crystal, space group, system, theory, remark, longitudinal sound velocity v_l (polycrystalline) [km s⁻¹], polycrystalline transverse sound velocity [km s⁻¹], Debye temperature Θ_D from the average sound velocity [K], expt.
ZrAg3, Pm-3m, -, PET-OMat-S (machine-learned potential), -, 3.536, 1.285, 161.5, -
MoPt₁₂, #204, -, EAM (force field), -, 3.855, 1.586, 212.1, -
LiNbRuPb, #216, -, PET-OMat-S+D3(BJ) (machine-learned potential), -, 4.738, 2.405, 318.5, -
HgCu7, Fm-3m, -, GFN1-xTB (tight binding), -, 2.803, 1.074, 148.9, -
MgCrFe₂B₄, #47, -, PBEsol, -, 8.280, 4.967, 790.6, -
Sn₃GeSi₂, #21, -, GFN1-xTB (tight binding), -, 4.390, 2.085, 230.6, -
niobium dioxide, #225, -, PBEsol, -, 7.373, 3.087, 481.3, "NbO2 (low-temperature phase (distorted rutile), I41/a): Debye temperature 596 K (from elastic constants); NbO2 (tetragonal, I41/a): longitudinal speed of sound 7.832 km/s (296 K, Hill average from single-crystal constants, ultrasonic pulse), transverse speed of sound 4.069 km/s (298 K, Hill average from single-crystal constants, ultrasonic pulse)"
Sc₂Hf₂O₇, #227, -, SevenNet-l3i5 (machine-learned potential), -, 6.333, 3.451, 498.2, -
MoCo₄Pt, #216, -, EAM (force field), -, 5.121, 2.524, 362.7, -
Ir₇In, #225, -, r2SCAN, -, 5.241, 2.934, 395.8, -
indium monotelluride, #225, under 1.5 GPa pressure, PET-MAD-S 1.6 (machine-learned potential), -, 3.128, 1.594, 172.6, "InTe (I4/mcm) at ambient pressure: Debye temperature 169 K (single crystal, calorimetric, T^3 term of the specific heat)"
V6InSn, Pm-3, -, SevenNet-l3i5 (machine-learned potential), -, 5.254, 2.130, 288.3, -
ZnRh₇, #225, -, PET-MAD-S 1.6 (machine-learned potential), -, 5.827, 3.316, 459.4, -
FeIr₆Cu, #123, -, PBEsol, -, 4.772, 2.886, 399.4, -
CeRh3B, Pm-3m, -, PBEsol, -, 5.263, 2.440, 334.9, -
MgIrRuMnC, #47, -, r2SCAN, not the ground state, 5.690, 3.064, 431.2, -